Computed values

| Compound | Space group | Functional | Mean atomic volume [Å³/atom] | expt. |
|---|---|---|---|---|
| iron trichloride | C2/c | r2SCAN+U+rVV10 | 24 | FeCl3 (R-3): volume 23.04 Å³/atom (diffraction) |